Calculated properties

- Sc5InN6 [P2/m], neutral In-on-Sc antisite (site 3 of 3), 24-atom cell: HSEsol computed widest gap near the Fermi level 1.956 eV, computed gap between filled and empty levels 1.956 eV
- ZnSe [P6422]: r²SCAN0 computed widest gap near the Fermi level 2.632 eV, computed gap between filled and empty levels 2.632 eV; vs expt.: ZnSe (F-43m): band gap = 2.7 eV (p-type)
- ordered Li<sub>0.8</sub>Na<sub>0.2</sub>F [#139], Zn<sub>Li</sub> center (site 1 of 2), 1 in 20: HSE06@PBE computed widest gap near the Fermi level 6.566 eV, computed gap between filled and empty levels 1.414 eV, net spin moment of the cell 1 μB, largest spin moment on one atom 0.399 μB
- Zn4S3Se [P3m1]: HSE computed widest gap near the Fermi level 3.024 eV, computed gap between filled and empty levels 3.024 eV
- wurtzite InP [P63mc], neutral In vacancy, 36-atom cell: HSE06+D3(BJ) computed widest gap near the Fermi level 0.705 eV, computed gap between filled and empty levels 0.365 eV, largest spin moment on one atom 0.271 μB; vs expt.: InP (P63mc): band gap = 1.42 eV (nanostructure, 300 K, photoluminescence)
- orthorhombic SiS<sub>2</sub>: HSE06@PBE computed widest gap near the Fermi level 3.708 eV, computed gap between filled and empty levels 3.708 eV
- hexagonal Li<sub>3</sub>P, As<sub>P</sub> center, under +2% of biaxial strain in the (0001) plane, 1 in 18: HSE03 computed widest gap near the Fermi level 1.239 eV, computed gap between filled and empty levels 1.239 eV
- GeSiO4 [P-421m], Sn substituting for Ge, 1 in 4: r²SCAN computed widest gap near the Fermi level 3.562 eV, computed gap between filled and empty levels 3.562 eV
- ordered Ge<sub>0.3</sub>Si<sub>0.7</sub> [#8], Sb<sub>Ge</sub> center (site 1 of 3), 1 in 9: rev-vdW-DF2 computed widest gap near the Fermi level 0.433 eV, computed gap between filled and empty levels 0.000 eV; vs expt.: Ge0.3Si0.7 (alloy, amorphous): optical gap = 1.55 eV (film, hydrogenated (a-Si1-xGex:H), glow discharge)
- ordered Sc<sub>0.5</sub>Al<sub>0.5</sub>BN<sub>2</sub> [#6]: B3LYP computed widest gap near the Fermi level 3.807 eV, computed gap between filled and empty levels 3.807 eV
- Ga5Al2PAs6 [Cm], Sn substituting for Al (site 2 of 2), 1 in 6: GGA-PBE computed widest gap near the Fermi level 0.454 eV, computed gap between filled and empty levels 0.000 eV
- KIF4 [Fmmm], Se substituting for I, 1 in 4: PBE0@PBE (remark: doubtful) computed widest gap near the Fermi level 3.313 eV